Simulation summary

Experimentally, Cd0.6Mg0.4Te (alloy, F-43m) has a band gap of 2.35 eV (film, 5 K). We ran HSE03 on monoclinic Mg2Cd3Te5(1 0 0) surface (C2) (film thickness 5.1 Å) and found that its calculated smallest direct gap is 2.161 eV. When rhombohedral In5NP2Sb2(11-20) surface (R3m) (film thickness 8.4 Å) is calculated with rev-vdW-DF2, the calculated smallest direct gap is 0.487 eV. We ran HISS+SOC on monoclinic MgCdZn3Te5(0 1 0) surface (Cm) (film thickness 6.6 Å) and found that its calculated smallest direct gap is 2.811 eV. We ran HSE on monoclinic Cu2HgSiSeTe3(0 1 0) surface (Cm) (film thickness 4.3 Å) (remark: doubtful: the cells may differ in a second way, such as a distortion that only some of them made, so their differences needn't come from the stated change) and found that its calculated smallest direct gap is 2.100 eV. Experimentally, bulk LiI (Fm-3m) has a band gap of 5.9 eV. When the (110) surface of LiI (Fm-3m) (6.3 Å film) is calculated with MS-PBEl, the calculated smallest direct gap is 3.823 eV. When rhombohedral MgPb3S2Se2(11-20) surface (R3m) (film thickness 4.1 Å) is calculated with HSE, the calculated smallest direct gap is 3.005 eV. We ran HISS on orthorhombic Ag2SnSe2Te (Cmc21) and found that its calculated smallest direct gap is 1.191 eV. When a two-dimensional (2D) nanosheet of monoclinic Cd2SnBr6 (C2/m) (thickness 1 layer) is calculated with HSE06+D3, the calculated smallest direct gap is 3.790 eV. When monoclinic BaYCuSe3(0 1 0) surface (P21/m) (film thickness 4.1 Å) is calculated with vdW-DF-C09, the calculated smallest direct gap is 2.209 eV. When orthorhombic MgHg2S3(1 0 0) surface (Cmc21) (film thickness 18.4 Å) is calculated with r²SCAN, the calculated smallest direct gap is 1.533 eV. When tetragonal InAl2As2Sb(1 0 0) surface (I-4m2) (film thickness 4.2 Å) is calculated with HSE, the calculated smallest direct gap is 2.083 eV. When the (11-20) surface of AlGeP (P3m1) (3.9 Å film) is calculated with HSE, the calculated smallest direct gap is 1.686 eV. We ran GW (G₀W₀@PBEsol) on rhombohedral Li4BaAs2(10-11) surface (R-3m) (film thickness 11.4 Å) and found that its calculated smallest direct gap is 2.098 eV. When a two-dimensional (2D) nanosheet of orthorhombic AuAsTe (Pca21) (2 ML) is calculated with rVV10, the calculated smallest direct gap is 0.420 eV. When monoclinic CdHg4S5(0 1 0) surface (Cm) (film thickness 4.2 Å) is calculated with HSE, the calculated smallest direct gap is 2.192 eV. We ran HSE on a film with its surfaces parallel to the (100) planes of BaMgAsF (with a thickness of about 11 Å, orientation given in the ordered crystal's own axes) and found that its calculated smallest direct gap is 1.992 eV. When orthorhombic Ag2GeTe3(0 1 0) surface (Cmc21) (film thickness 7.6 Å) is calculated with r²SCAN, the calculated smallest direct gap is 0.954 eV. We ran vdW-DF3-opt1 on TiSi2C3 (P3m1) and found that its calculated smallest direct gap is 1.222 eV. When orthorhombic In5P4Sb(0 1 0) surface (Imm2) (film thickness 10.6 Å) is calculated with sX-LDA, the calculated smallest direct gap is 0.647 eV. We ran HSE on orthorhombic Mg2Cd3Se2Te3(1 0 0) surface (Imm2) (film thickness 4.5 Å) and found that its calculated smallest direct gap is 2.747 eV. When orthorhombic SrAu2SnS4(1 0 0) surface (I222) (film thickness 9.7 Å) is calculated with HSE, the calculated smallest direct gap is 2.481 eV. We ran HSE on hexagonal BaTlSb(10-10) surface (P63mc) (film thickness 4.2 Å) and found that its calculated smallest direct gap is 1.088 eV. We ran HSE on wurtzite-derived zinc titanium nitride(0 1 0) surface (film thickness 16.2 Å) and found that its calculated smallest direct gap is 3.385 eV. We ran r²SCAN on tetragonal CaSnS2 (P4/nmm) and found that its calculated smallest direct gap is 0.642 eV.